PBE+D3(BJ) predicts that a neutral vacant Mo site (next to 3 S and 3 Se) in TiMoS₂Se₂ (P3m1) (36-atom supercell, referenced to the pure elements) has an E_f of 5.69 eV. revPBE gives the (100) facet of ordered Ta₀.₅Nb₀.₅As₀.₅P₀.₅ (Imm2) (6.7-Å-thick slab) a work function φ of 4.62 eV. DFT-LDA gives the (110) surface of rock-salt TaC (Fm-3m) (4.8 Å film) a DOS near E_F (about ±0.2 eV) of 0.683 states/eV per atom. DFT (PBEsol) predicts that Te on the Sb site (next to 1 Al and 3 Ga) in ordered Ga₀.₅Al₀.₅P₀.₅Sb₀.₅ (R3m) (1 in every 8 substituted) has a unit-cell parameter a of 4.107 Å, a c-axis lattice parameter of 40.16 Å, a doped-site bond distance d_avg, averaged over the 4 nearest neighbours of 2.696 Å and a volume change per atom of 0.018 %. In the lab, GaP (F-43m) shows a volume of 20.24 Å³/atom (diffraction). DFT (PBEsol) gives zinc-blende GaP (F-43m) an average volume per atom of 20.1 Å3/atom. DFT (PBEsol) gives NiPd₃Ge₂Si₂ (Pm) a DOS near E_F (about ±0.4 eV) of 0.292 states/eV per atom and an energy relative to the composition-weighted average of Ni₂GeSi and Pd₂GeSi in their Pmc21 forms of 19.36 meV per atom. DFT-LDA predicts that an atomically thin sheet of Bi₂GaSbS₆ (remark: doubtful: it includes the strain energy of another functional's geometry) has an alloy formation energy referenced to the corresponding BiSbS₃ and BiGaS₃ sheets of 18.11 meV per atom. PET-OMat-S (machine-learned potential) gives ordered Al₀.₇₅In₀.₂₅N (P-43m) a highest phonon frequency at q = 0 for the cell used in the calculation of 675.3 1/cm and an energy relative to the composition-weighted average of AlN and InN in their F-43m forms of 58.67 meV per atom. DFT (PBE) predicts that Heusler TiCo2Mn (Fm-3m) has a ΔE_f of -0.30 eV/atom. DFT (PBEsol) predicts that the (110) facet of RuNiAgAl₂ (I4mm) (8.4-Å-thick slab) has a calculated bandgap of 0.00 eV. PET-OMAD-S (machine-learned potential) predicts that the (11-20) surface of CuPt-ordered InGaAs2 (R3m) (8.3 Å film) has a surface energy of 0.53 J/m^2. r2SCAN meta-GGA predicts that an atomically thin sheet of WS₂ (tungsten(IV) sulfide) has a CBM depth below vacuum of 3.80 eV.